[GGA-PBE] Hf2 Ni2 Pb1 Si1 [#115]: calculated band gap = 0.45 eV
[HSE06@PBE] Cs2ZnS2O6 [R-3m]: calculated band gap = 5.48 eV
[HSE] In1 O3 Sc1 [#161]: calculated band gap = 4.43 eV
[vdW-DF] (010) Pd1 Pt1 Si2 surface [#26], thickness t = 12.2 Å: calculated band gap = 0.00 eV
[PBEsol0] TiSi4C5 [R3m]: calculated band gap = 2.50 eV
[HSEsol] Mo1 Si6 W2 [#21]: calculated band gap = 0.32 eV
[HSE06@PBE] S1 Se1 Sn1 [#8], nanosheet, 2L: calculated band gap = 1.51 eV; vs experiment: S1 Se1 Sn1 (alloy, P-3m1): band gap = 1.59 eV (nanostructure, diffuse reflectance)
[GGA-PBEsol] Sc2TaNbO8 [P1]: calculated band gap = 2.73 eV
[HSE] 3R-MoSSe, nanosheet, 4L (remark: doubtful: the step to a band edge, which was taken from another method's bands, may not hold here): calculated band gap = 0.25 eV; vs experiment: MoSSe (P3m1): optical gap = 1.78 eV (film, 1 layer, 0 K, photoluminescence of the neutral exciton)
[GGA-PBE] Al2 Nb1 Ta1 Te8, nanosheet: calculated band gap = 0.00 eV
[GGA-PBE] K4BiSbO5 [Amm2]: calculated band gap = 0.00 eV
[HSE06@PBE] (10-10) wurtzite ZnS surface, thickness t = 6.7 Å: calculated band gap = 3.46 eV; vs experiment: bulk ZnS (2H, P63mc): band gap = 3.91 eV (2 K, gap at Gamma)